First-principles data

According to PET-OMat-S+D3(BJ) (machine-learned potential), LiOH in P4/nmm (+2% (001) biaxial strain) has an atomic volume of 8.5 Å³/atom. When unstrained LiOH (P4/nmm) is measured, the volume is 9.08 Å³/atom (diffraction).